Task: estimate the PBE+D3(BJ) result for trigonal Sn<sub>3</sub>S<sub>4</sub>Se<sub>2</sub> (No. 164).
Answer: effective mass of electrons 0.35 m_0

Task: estimate the r²SCAN+rVV10 result for Zr2TiMoSe8 (P2/m) (remark: doubtful: it includes the strain energy of another functional's geometry).
Answer: formation energy -1.17 eV atom⁻¹

Measurements on unstrained TiO2 (anatase, I41/amd) find a = 3.79, c = 9.51 Å and a density of 3.894 g/cm³ (298 K, X-ray density from lattice parameters).
Q: What does DFT (PBEsol) give for anatase TiO2 (I41/amd) (+2% biaxial strain in the (001) plane)?
A: The length of lattice vector a is 3.849 Å, the lattice constant c is 9.299 Å, the D<sub>calc</sub> is 3.851 g cm⁻³, the mean nearest-neighbor separation is 1.958 Å, the minimum first-shell coordination distance d<sub>min</sub> of O is 1.958 Å and the maximum first-shell O–neighbour separation r<sub>max</sub> is 1.963 Å.

Task: estimate the DFT (PBEsol) result for fluorite PrO2 (Fm-3m) (at 4 GPa).
Answer: net magnetization 0.33 Bohr magnetons per atom

Q: What does DFT (PBEsol) give for ScHg2SbO6 (Fm-3m) (on the lattice of ScCd2SbO6) (remark: doubtful)?
A: The density of states within about 0.2 eV of the Fermi energy is 0.193 states/eV per atom.

Q: What does vdW-DF give for orthorhombic HfZr<sub>2</sub>TiSe<sub>8</sub> (No. 38)?
A: The formation energy is -1.26 eV atom⁻¹.

Q: What does r2SCAN meta-GGA give for orthorhombic In<sub>2</sub>NP (No. 31)?
A: The formation energy is -0.10 eV atom⁻¹.

Q: What does PET-OMAD-S (machine-learned potential) give for rhombohedral BaAl<sub>2</sub>ZrO<sub>6</sub> (No. 155) (at 1.5 GPa)?
A: The average volume per atom is 10.7 Å^3/atom.

Task: estimate the MS2 result for an ultrathin sheet of CrPSe<sub>4</sub> (+6% biaxial strain in its plane).
Answer: VBM depth below vacuum 5.91 eV

Task: estimate the DFT (PBEsol) result for tetragonal Ba<sub>2</sub>SbTaO<sub>6</sub> (No. 123).
Answer: average volume per atom 14.9 Å^3/atom

Q: What does DFT (PBEsol) give for orthorhombic ZrTaCu<sub>2</sub> (No. 51)?
A: The calculated bandgap energy is 0.00 eV.

Q: What does SCAN give for FeYAsS (P4/nmm) (spins alternating (110) planes)?
A: The net magnetization is 0.00 Bohr magnetons per atom.

Task: estimate the DFT (PBE) result for orthorhombic MnCoPtNi (No. 47) (remark: doubtful: it includes the strain energy of another functional's geometry).
Answer: formation energy -0.11 eV atom⁻¹

Task: estimate the optB88-vdW result for RuCuAl4 (I422) (+1% uniaxial strain along [110]).
Answer: density of states within about 0.2 eV of the Fermi energy 0.516 states/eV per atom, E(ε) − E(0) 0.762 meV atom⁻¹ and uniaxial stress σ (positive in tension) 1.463 GPa

Q: What does DFT (PBE) give for HgZnSeTe (R3m) (-2% uniaxial strain along [0001])?
A: The E(ε) − E(0) is 2.439 meV atom⁻¹ and the uniaxial stress σ (positive in tension) is -1.280 GPa.

Task: estimate the vdW-DF-C09 result for tetragonal LaMnAsBi (No. 139).
Answer: density of states within about 0.2 eV of the Fermi energy 1.115 states/eV per atom and largest local magnetic moment (spin contribution) 3.165 μB

Q: What does TPSS give for SnAs2Se4 (I-4m2) (remark: doubtful)?
A: The density of states within about 0.2 eV of the Fermi energy is 0.264 states/eV per atom.

Task: estimate the LAK result for trigonal In<sub>2</sub>AlP<sub>3</sub> (No. 164) (P-3m1 order with 17% unlike pairs) (remark: doubtful: it includes the strain energy of another functional's geometry).
Answer: configurational energy relative to the ordered P-3m1 structure containing 33% unlike pairs 6.051 meV atom⁻¹

In the lab, LuTaO4 (P2/c) shows a volume of 11.92 Å³/atom (diffraction).
Task: estimate the DFT (PBE) result for tetragonal LuTaO<sub>4</sub> (No. 115).
Answer: average volume per atom 11.4 Å^3/atom

Q: What does r2SCAN meta-GGA give for NiAs-type PtBi?
A: The density of states within about 0.2 eV of the Fermi energy is 0.436 states/eV per atom and the mean Fermi velocity ⟨v<sub>F</sub>⟩ is 9.425 10⁵ m/s.

Q: What does PBEsol0 give for trigonal MgZn<sub>5</sub>O<sub>6</sub> (No. 164) (-3% uniaxial strain along [11-20])?
A: The calculated minimum direct band gap is 3.418 eV.

Task: estimate the MACE-MPA-0 (machine-learned potential) result for monoclinic La<sub>3</sub>Al<sub>3</sub>N<sub>2</sub>O<sub>6</sub> (No. 8) (-3% uniaxial strain along [010]).
Answer: E(ε) − E(0) 6.998 meV atom⁻¹ and uniaxial stress σ (positive in tension) -5.025 GPa

Task: estimate the MACE-MPA-0+D3(BJ) (machine-learned potential) result for rhombohedral KLiNb<sub>2</sub>O<sub>6</sub> (No. 146) (remark: doubtful: it relaxed to a cell whose proportions differ from the given one's by over 8%).
Answer: average volume per atom 14.4 Å^3/atom

Task: estimate the SCAN result for Zr3VCN3 (Amm2).
Answer: density of states within about 0.2 eV of the Fermi energy 0.269 states/eV per atom, DOS spin polarization near E<sub>F</sub> 1.17 % and largest local magnetic moment (spin contribution) 1.629 μB

Q: What does r²SCAN+D3(BJ) give for rhombohedral KBe<sub>2</sub>BO<sub>3</sub>F<sub>2</sub> (No. 155)?
A: The formation energy is -3.02 eV atom⁻¹.

Q: What does rVV10 give for rhombohedral PbSiAsSb (No. 160) (remark: doubtful: the gap is so narrow that the bands may be crossed or inverted)?
A: The calculated bandgap energy is 0.05 eV.

Task: estimate the MACE-MPA-0 (machine-learned potential) result for tetragonal TiNiSi<sub>2</sub> (No. 123) (+3% uniaxial strain along [001], other dimensions held).
Answer: E(ε) − E(0) 9.155 meV atom⁻¹ and uniaxial stress σ (positive in tension) 7.713 GPa

Q: What does DFT (PBEsol) give for La2TiNiO6 (Fm-3m)?
A: The formation energy is -2.86 eV atom⁻¹.

Task: estimate the DFT-LDA result for hexagonal WMoSe<sub>4</sub> (No. 187).
Answer: effective mass of electrons 0.52 m_0

Q: What does rVV10 give for hexagonal NbWSe<sub>4</sub> (No. 187)?
A: The density of states within about 0.2 eV of the Fermi energy is 0.489 states/eV per atom, the G<sub>Hill</sub> is 26.86 GPa, the aggregate Young's modulus Y (VRH) is 68.15 GPa, the elastic constant C<sub>11</sub> is 151.2 GPa, the elastic constant C<sub>12</sub> is 43.42 GPa and the elastic constant C<sub>13</sub> is 13.10 GPa.

As measured, unstrained LiZnPO4 (Cc) has a volume of 11.97 Å³/atom (diffraction).
Task: estimate the PET-OMat-S (machine-learned potential) result for LiZnPO4 (I-4) (+1% uniaxial strain along [001]).
Answer: average volume per atom 12.3 Å^3/atom

Task: estimate the DFT (PBEsol) result for Li8SiGeO8 (Amm2).
Answer: effective mass of electrons 0.63 m_0